Calculated properties

Formula & Symmetry & Case & Theory & Remark & Result & experimental value \\
\hline
LiH & Fm-3m & - & PET-OMAD-S (machine-learned potential) & - & K_0 37 GPa & bulk modulus = 36 GPa (NaCl) \\
tetragonal CaAgCuSi2 & #119 & pressure: 3 GPa & PET-MAD-S 1.6 (machine-learned potential) & - & lowest ω_opt(Γ) (< 0 if imaginary) 109.8 1/cm & - \\
orthorhombic WVC2 & #38 & - & PET-OMat-S (machine-learned potential) & without LO-TO splitting & ω_max(Γ) 746 1/cm & - \\
tetragonal LiAg2NbS4 & #111 & - & PBE0 & - & highest phonon frequency at q = 0 for the cell used in the calculation 446.4 1/cm & - \\
tetragonal ZrSn2 & #140 & constrained to the NbSn2 lattice & hybrid DFT (HSE06) & - & density of states N(E) averaged over approximately E_F ± 0.2 eV 0.588 states/eV per atom & - \\
orthorhombic Sc3InO & #47 & - & MACE-MPA-0 (machine-learned potential) & - & K_0 84 GPa & - \\
trigonal Zn2STe & #156 & uniaxial strain ∥ [0001]: +3%, transverse dimensions constant & N12 & - & calculated band-gap energy 0.36 eV & unstrained ZnS0.5Te0.5 (alloy): band gap = 2.36 eV \\
2H-SiC & - & - & DFT-PBEsol & without LO-TO splitting & ω_max(Γ) 828 1/cm & SiC (3-layer polytype, F-43m): highest zone-centre phonon = 795 cm⁻¹ (Raman) \\
tetragonal La2Ga2AlAs5 & #119 & - & PET-OMAD-S (machine-learned potential) & - & formation energy from the elements -0.47 eV per atom & - \\
rhombohedral Sr2PdSe & #166 & constrained to the Ba2PdSe lattice & r2SCANh & - & calculated band-gap energy 1.31 eV & - \\
MnCo2Sn & Fm-3m & -1.5% biaxial strain in the (001) plane & PET-OMat-S (machine-learned potential) & - & strain energy 4.236 meV atom⁻¹; mean biaxial stress (tension positive) -3.322 GPa & - \\
tetragonal RhAu2Zn4 & #139 & - & PET-OMat-S (machine-learned potential) & - & mean atomic volume 16.7 A^3/atom & - \\
tetragonal SrNiSi & #129 & - & PET-OMat-S (machine-learned potential) & - & formation energy from the elements -0.49 eV per atom & - \\
wurtz-stannite AgCd2GaSe4 & - & - & hybrid DFT (HSE06) & - & m_e* 0.11 m₀ & - \\
cubic ZrAl3 & - & pressure: 12 GPa & DFT (r2SCAN) & - & lowest ω_opt(Γ) (< 0 if imaginary) 252.2 1/cm & - \\
trigonal BaSi2 & P-3m1 & at 1 GPa & DFT-PBEsol & without LO-TO splitting & ω_max(Γ) 427 1/cm & BaSi2 (orthorhombic, Pnma): highest zone-centre phonon = 486 cm⁻¹ (film, Raman microscopy) \\